First-principles data

formula	space group	system	theory	theoretical E_gap [eV]	measured
ordered CuIn0.5Ga0.5S2	I-42m, No. 121	pressurized to 3 GPa	TASK	1.27	-
C3H6Cl6Si3	P-1, No. 2	pressurized to 0.5 GPa	DD-RSH-CAM	8.62	-
Bi2RuAlO6	R-3m, No. 166	same cell size and shape as Bi2RuFeO6	rSCAN	0.00	-
WSSe	P3m1	-0.75% biaxial strain in the (0001) plane	HSE06+D3	1.33	WSSe (R3m): optical gap 1.77 eV (film, 1 layer, 295 K, micro-photoluminescence peak)
CaFeIrGe2	I-4m2	+1.5% biaxial strain in the (100) plane	HSE06 hybrid DFT	0.00	-
SrZnSn	P-6m2, No. 187	same cell size and shape as SrAgSn	HSE03	0.00	-
Zr3Ni4Sb2As2	I-42m, No. 121	-	B1WC	1.03	-
ordered Rb0.5Na2.5As	Immm, No. 71	+1% biaxial strain parallel to (010), zero out-of-plane strain	HSE06 hybrid DFT	0.36	-
In2PbZrO6	R3, No. 146	same cell size and shape as Sc2PbZrO6	GW (G0W0 from r2SCAN)	4.13	-
PdCu6Ge	P-6m2, No. 187	-	vdW-DF3-opt1	0.00	-
NiAgCuAl	Pmmm, No. 47	+1% (001) biaxial strain	DFT (PBEsol)	0.00	-
TlInSn2Bi2	Cm, No. 8	-	HSE06 hybrid DFT	0.00	-